According to PET-OMAD-S (machine-learned potential), CaLaAsS (space group R3m, #160) has a volume per atom of 26.0 Å³/atom. At the hybrid DFT (HSE06) level, Pb₃SSe₂ (space group I4/mmm, #139) shows a volume per atom of 28.5 Å³/atom. According to BLYP, CrNi₄ (space group I4/m, #87) has a volume per atom of 11.4 Å³/atom. According to DFT (PBEsol), Ba₂LuFeO₆ (space group Fm3̄m, #225) (remark: not the ground state) has a volume per atom of 13.1 Å³/atom. According to DFT (PBEsol), Al₃AsSb₂ (space group P4̄m2, #115) has a volume per atom of 27.0 Å³/atom. At the N12 level, Li₂O (space group P4₂/mnm, #136) shows a volume per atom of 9.3 Å³/atom. Experimentally, Li2O (Fm-3m) has a volume of 8.26 Å³/atom (diffraction). According to SevenNet-l3i5 (machine-learned potential), YCuOSe (space group P4/nmm, #129) has a volume per atom of 16.7 Å³/atom. At the DFT (r2SCAN) level, Ti2AlC (space group R3m) shows a volume per atom of 13.9 Å³/atom. According to vdW-DF3-opt2, Ge₂Sb₂O (space group Cmc2₁, #36) (remark: doubtful: it relaxed to a cell whose proportions differ from the given one's by over 8%) has a volume per atom of 24.1 Å³/atom. At the N12 level, TaRu₂In (space group P4/mmm, #123) shows a volume per atom of 15.9 Å³/atom. According to DFT (PBEsol), RbLiMgS₂ (space group I4̄m2, #119) has a volume per atom of 22.7 Å³/atom. At the PET-MAD-S 1.6 (machine-learned potential) level, ordered SnS₀.₅Se₀.₅ (space group I4₁/amd, #141) (P = 2 GPa) shows a volume per atom of 25.2 Å³/atom. According to mBEEF, CaSnF6 (space group C2/m) has a volume per atom of 19.1 Å³/atom. At the DFT (PBEsol) level, MgTiF₆ (space group Fm3̄m, #225) shows a volume per atom of 14.2 Å³/atom. At the DFT (PBEsol) level, AlIn₃P₂AsSb (space group P1, #1) (uniaxial [010] strain of +1%) shows a volume per atom of 26.8 Å³/atom. According to DFT (r2SCAN), Ca₄Mn₄Sn₃Ge (space group I4mm, #107) (remark: not the ground state; doubtful) has a volume per atom of 24.7 Å³/atom.